Calculated properties

Crystal & Space group & Case & Functional & Remark & Highest phonon wavenumber at q = 0 (without LO–TO splitting) [cm-1] & expt. \\
\hline
CdI2-type silicon disulfide & No. 164 & under biaxial strain of -1.5% in the (0001) plane & rVV10 & without LO-TO splitting & 559 & unstrained SiS2 (bulk chain structure of edge-sharing tetrahedra, Ibam): highest zone-centre phonon = 630 cm⁻¹ (Raman) \\
hafnium diselenide (HfSe₂) & No. 62 & - & PBEsol & without LO-TO splitting & 231 & - \\
ZnPbP₂ & No. 122 & - & r2SCAN & without LO-TO splitting & 333 & - \\
YPd₇ & No. 225 & - & PBEsol & without LO-TO splitting & 217 & - \\
Na₄Li₂PSb & No. 38 & - & PBEsol & without LO-TO splitting & 543 & - \\
NiAg₃ & No. 47 & - & r2SCAN & without LO-TO splitting & 202 & - \\
YGa3N4 & I-42m & - & r2SCAN & without LO-TO splitting & 645 & - \\
L21 Co₂FeAl & - & under uniaxial strain of -2.4% in the [001] direction & r2SCAN & without LO-TO splitting & 373 & - \\